Calculated properties

We ran PET-OMat-S (machine-learned potential) on tetragonal ordered InP0.5Sb0.5 in I-42d, #122 and found that its volume is 31 Å³ per atom.
When rhombohedral Mg2Cd5STe6 in R3m, #160 (+2.4% (0001) biaxial strain) is calculated with DFT (PBEsol), the volume is 33 Å³ per atom.
We ran DFT (PBEsol) on monoclinic Sr3LaO4 in C2/m, #12 and found that its volume is 17 Å³ per atom.
We ran r2SCAN+D3(BJ) on BaPtWO6 in P312 and found that its volume is 15 Å³ per atom.
We ran GAM on Y2Ag3 in I4/mmm and found that its volume is 24 Å³ per atom.
We ran DFT (PBEsol) on rhombohedral NaCeS2 in R-3m, #166 and found that its volume is 24 Å³ per atom.
We ran DFT (PBEsol) on trigonal In3PAsSb in P3m1, #156 and found that its volume is 29 Å³ per atom.
We ran vdW-DF-cx on tetragonal BaAg2O2 in I4_1/amd, #141 and found that its volume is 18 Å³ per atom.
When orthorhombic ordered Ge0.25Si0.75 in Pmmn, #59 (-1.5% (001) biaxial strain) is calculated with Tersoff (force field), the volume is 20 Å³ per atom.
We ran DFT (PBEsol) on cubic BaF2 in Fm-3m (started as fluorite) and found that its volume is 19 Å³ per atom. In the lab, BaF2 (Fm-3m) shows a volume of 19.86 Å³/atom (diffraction).
We ran r2SCAN meta-GGA on Cs2Na2SeTe in P4mm and found that its volume is 37 Å³ per atom.
We ran r2SCAN meta-GGA on Rb3KSe2 in P-4m2 and found that its volume is 42 Å³ per atom.
We ran HSE06 hybrid DFT on ThSi2-type YSi2 and found that its volume is 19 Å³ per atom. Measurements on YSi2 (P6/mmm) find a volume of 17.53 Å³/atom (diffraction).
When tetragonal Ta2Si in I4/mcm, #140 (+3% (001) biaxial strain) is calculated with r2SCAN meta-GGA, the volume is 17 Å³ per atom.
When orthorhombic MgSeO4 in Cmcm, #63 is calculated with r2SCAN meta-GGA, the volume is 12 Å³ per atom.
We ran mBEEF on AgCuZnAl in F-43m and found that its volume is 14 Å³ per atom.
We ran HSE06 hybrid DFT on LuSc3S4F4 in I4mm (+0.75% biaxial strain in the (110) plane) and found that its volume is 14 Å³ per atom.
We ran DFT (PBEsol) on orthorhombic Pt2PdGe in Fmmm, #69 and found that its volume is 15 Å³ per atom.
We ran DFT-LDA on tetragonal PtPd2In in P4/mmm, #123 and found that its volume is 15 Å³ per atom.
When tetragonal BaCaPF in P4/nmm, #129 is calculated with SevenNet-l3i5+D3(BJ) (machine-learned potential), the volume is 25 Å³ per atom.
When orthorhombic Ag5Zn in Pmmm, #47 is calculated with DFT (PBEsol), the volume is 16 Å³ per atom.
We ran GFN1-xTB (tight binding) on orthorhombic ordered Sn0.1Ge0.3Si0.6 in Imm2, #44 and found that its volume is 23 Å³ per atom.
We ran DFT (PBEsol) on Nb3Se2 in R-3m and found that its volume is 18 Å³ per atom.
We ran r2SCAN meta-GGA on orthorhombic Sn2Pb3Si3 in Cmm2, #35 (+0.5% (001) biaxial strain) and found that its volume is 31 Å³ per atom.
When cubic Ni2In in Fd-3m, #227 is calculated with DFT (PBEsol), the volume is 13 Å³ per atom. Measurements on Ni2In (P63/mmc) find a volume of 12.97 Å³/atom (diffraction).
When trigonal SnGeSi4 in P3m1, #156 (uniaxial strain ε = -1.6% along [0001]) is calculated with r2SCAN meta-GGA, the volume is 23 Å³ per atom.
When Mg2Zr3In3 in C222 is calculated with HSE06 hybrid DFT, the volume is 22 Å³ per atom.
We ran HSE06 hybrid DFT on monoclinic ordered Mg0.6Zn0.4O in C2/m, #12 and found that its volume is 9 Å³ per atom.
When orthorhombic LiTlCl2 in Cmcm, #63 (+1.5% (010) biaxial strain) is calculated with CHGNet 0.3.0 (machine-learned potential), the volume is 27 Å³ per atom.
We ran r2SCAN meta-GGA on triclinic Li2CaMgBr4Cl2 in P1, #1 (uniaxial strain ε = +2% along [010]) and found that its volume is 25 Å³ per atom.
When TiAl3 in Fmmm is calculated with rev-vdW-DF2, the volume is 16 Å³ per atom.
When tetragonal InGaAl2P4 in P-42m, #111 (uniaxial strain ε = +0.8% along [001]) is calculated with DFT (PBEsol), the volume is 22 Å³ per atom.